DFT results

r2SCAN meta-GGA predicts that K4HgSb2 in R-3m has an effective mass of electrons of 0.26 m₀.

PET-MAD-S 1.6 (machine-learned potential) predicts that H4 K1 Po4 Rb3 in Imm2 has a cell volume per atom of 33 Å^3/atom.

DFT-LDA gives La1 Ru1 Sn3 in I4mm a density of states N(E) averaged over approximately EF ± 0.2 eV of 0.433 states/eV per atom.

HSE06 hybrid DFT predicts that Ca1 Ge1 Ir2 Si1 in I4mm has a calculated bandgap energy of 0.0 eV.

DFT (PBEsol) gives FeIrNi in I4mm a calculated bandgap energy of 0.0 eV.

r2SCAN meta-GGA gives O4 Ti1 Zr1 in C2 (biaxially strained by +1.5% in the (001) plane) (remark: doubtful: two programs disagree under PBEsol) a largest O–ligand distance in the first coordination shell of 2.184 Å.

DFT (PBEsol) gives Bi2 O6 Ra1 in P-31m a cell volume per atom of 18 Å^3/atom.

DFT (PBEsol) predicts that K2LiAgThO4 in Cm has a lowest ω_opt(Γ) (< 0 if imaginary) of 68.58 cm^-1, a one-third of the trace of the high-frequency dielectric tensor of 3.979 and a direction-averaged n(0) of 1.995.

r2SCAN meta-GGA gives Ba2 Ca1 Se4 Sr1 in Cmmm (remark: doubtful) an effective mass of electrons of 0.41 m₀.

DFT (PBEsol) predicts that V5Al in Cmmm has a lowest ω_opt(Γ) (< 0 if imaginary) of 146.2 cm^-1.

DFT (PBEsol) predicts that Ca1 Hg1 I2 in R-3m has a cell volume per atom of 40 Å^3/atom.

PET-OMat-S (machine-learned potential) gives In2 S1 Sn1 in I-42d a formation enthalpy of -0.2 eV per atom.

DFT-LDA gives Cd1 Mg2 Te4 Zn1 in Pmm2 a formation enthalpy of -0.5 eV per atom.

r2SCAN+D4 gives Ac1 Rb1 Te2 in P63/mmc (remark: without LO-TO splitting) a top zone-centre optical mode of 137 cm^-1.

HSE06 hybrid DFT gives LiHfPtIn in F-43m (on the lattice of LiHfPtAl) a calculated smallest direct gap of 2.601 eV.

DFT (PBEsol) predicts that As4 Cd1 Ge2 Mg1 in I-4 (at p = 1 GPa) has a lowest ω_opt(Γ) (< 0 if imaginary) of 47.15 cm^-1.

DFT-LDA gives Pd4 Ta1 W1 in P4/mmm a density of states N(E) averaged over approximately EF ± 0.2 eV of 0.732 states/eV per atom.

DFT (PBEsol) gives Ga3 Ge1 Mg6 Si2 in C2 (biaxially strained by -0.8% in the (001) plane) a lowest ω_opt(Γ) (< 0 if imaginary) of 75.39 cm^-1.

r2SCAN meta-GGA predicts that Ag1 Au2 In2 Sn1 in P-4m2 (biaxially strained by -2.25% in the (001) plane) has a calculated bandgap energy of 0.0 eV.

rVV10 gives 2H-TaS2 (uniaxial strain ε = +3% along [11-20]) (remark: without LO-TO splitting) a top zone-centre optical mode of 382 cm^-1. In the lab, unstrained TaS2 (2H, P63/mmc) shows a highest zone-centre phonon of 400 cm⁻¹ (Raman spectroscopy).

r2SCAN meta-GGA predicts that Mo1 W3 in Immm has a density of states N(E) averaged over approximately EF ± 0.2 eV of 0.440 states/eV per atom, an average band velocity magnitude at EF of 7.604 10⁵ m/s, a direction-averaged ωp of 7.451 eV and a ⟨ρλ⟩ (orientational average) of 8.445 10⁻¹⁶ Ω m².

HSE06 hybrid DFT gives In1 Mg1 N2 Ti4 in P-6m2 (remark: doubtful: it includes the strain energy of another functional's geometry) a formation enthalpy of -1.1 eV per atom.

HSE06 hybrid DFT gives La1 N1 O2 Sc2 in P-3m1 a cell volume per atom of 13 Å^3/atom.

v2-sregTM gives CrIr3 in Pm-3m (+0.75% biaxial strain in the (110) plane) a net spin moment of 0.3 Bohr magnetons per atom.